Calculated properties

Formula & Symmetry & System & Functional & Remark & Theoretical band gap [eV] & experiment \\
\hline
2H-WTe2 & P63/mmc & - & PBEsol & - & 0.86 & WTe2 (1T', 6-layer polytype): band gap 0.06 eV (quantum spin Hall monolayer on bilayer graphene/6H-SiC, ARPES) \\
MgSiO3 & R32 & - & PBEsol & - & 5.02 & MgSiO3 (enstatite, Pbca): band gap 8.8 eV (300 K, normal-incidence specular reflectance) \\
SiGe & Cm & +1.2% uniaxial strain along [010] & GFN1-xTB (tight binding) & doubtful: the gap is so narrow that the bands may be crossed or inverted & 0.10 & Si0.5Ge0.5 (alloy, amorphous): optical gap 1.43 eV (film, hydrogenated a-Si,Ge:H, about 50 at.% Ge, magnetron sputtered, Tauc plot) \\
Ga₂AlN₃ & C2/m & - & r2SCAN & - & 1.51 & Ga2AlN3 (alloy, P63mc): band gap 4.09 eV (film, photoluminescence peak) \\
Ag2S & Cmcm & - & PBE0 & - & 2.50 & Ag2S (P21/c): band gap 1.1 eV (approximate) \\
Mg3Cu2P2S & P4/mmm & - & r2SCAN & - & 0.00 & - \\
ordered Ta₀.₅Nb₀.₅ZrSi₂ & Pmmm & pressurized to 2.5 GPa & LDA & - & 0.00 & - \\
Mo2SeTe3 & P-6m2 & -3% biaxial strain in the (0001) plane & HSE06@PBE & - & 0.62 & - \\
TiO₂ & P2₁/c & constrained to the HfO₂ lattice & PBE0 & - & 4.82 & unstrained TiO2 (phase not stated): band gap 3.0 eV (bulk) \\
Sr₂BiTaO₆ & P2₁/c & - & LAK & - & 0.00 & - \\
HfNiGeSi & Pmn2₁ & - & WC & - & 0.00 & - \\
Al₂TiO₅ & Cmc2₁ & uniaxially strained by +3% along [010] & PBEsol & - & 3.21 & - \\
Bi₈Se₃P & P3m1 & - & PBE+D3(BJ) & - & 0.00 & - \\
BaNi₂As₂ & C2/m & biaxially strained by +2% in the (001) plane, cell otherwise fixed & LDA & - & 0.00 & unstrained BaNi2As2 (C2/m): band gap 0 eV (a metal, no gap) \\
SrSnTi₂O₆ & P4/mmm & pressurized to 4 GPa & LDA (VWN) & - & 1.46 & - \\
ordered In₀.₅Al₀.₅N & P3m1 & - & LDA & - & 0.99 & In0.5Al0.5N (alloy, wurtzite, P63mc): optical gap 2.56 eV (film, sputtered on sapphire, degenerate n-type 10^20-10^21 cm-3, Burstein-Moss shifted) \\
rocksalt SrS & - & pressurized to 6 GPa & HSE06@PBE & - & 3.35 & SrS (rock salt, Fm-3m) at ambient pressure: band gap 4.3 eV (indirect) \\
CdTiN₂ & R3̄m & biaxial ε_∥ = +0.8%, (0001) plane & PBE & - & 0.87 & - \\
RuPBr & P6̄m2 & pressurized to 1.5 GPa & r2SCAN & - & 0.00 & - \\
GaSBr & Pmmn & - & GW (G₀W₀@PBE) & - & 2.42 & - \\
ordered CrS₀.₅Se₀.₅ & P3m1 & constrained to the Mn₂SSe lattice & WC & - & 0.00 & - \\
Hf₂N₂O & Cmc2₁ & - & PBEsol & - & 3.23 & - \\
ordered Mg₀.₅Zn₀.₅Te & P4̄m2 & biaxial ε_∥ = +3%, (001) plane & mBJ & - & 2.41 & - \\
SnO₂ & P3₂21 & - & PBEsol & - & 1.70 & SnO2 (phase not stated): band gap 3.5 eV (before swift heavy ion irradiation) \\
ordered Zr₀.₅Ti₀.₅O₂ & P4̄m2 & - & HSE06 & - & 3.93 & Zr0.5Ti0.5O2 (alloy, Pbcn): band gap 3.65 eV (diffuse reflectance at room temperature) \\
kappa-AlCo₃C & Pm3̄m & constrained to the MgCo₃C lattice & TPSS & - & 0.00 & - \\
Mg3Cd3Zn2S8 & C2/m & at 4.5 GPa & HSE06@PBE & - & 1.74 & - \\
InGaN2 & P3m1 & - & PBE0 & - & 1.95 & In0.5Ga0.5N (alloy, wurtzite, P63mc): band gap 1.75 eV (film, 295 K, optical absorption) \\
HgGa₂As₂ & Cmmm & - & MS2 & - & 0.00 & - \\
Mg₄MnO₅ & R3̄m & uniaxially strained by +1.6% along [0001] & PBE & - & 0.92 & - \\
NiBr2 & P-3m1 & - & LDA & - & 0.18 & NiBr2 (R-3m): band gap 3.5 eV (single crystal, 100 K, photoconductivity) \\
TiNiSi4 & R-3m & +1% uniaxial strain along [11-20] & r2SCAN & - & 0.00 & - \\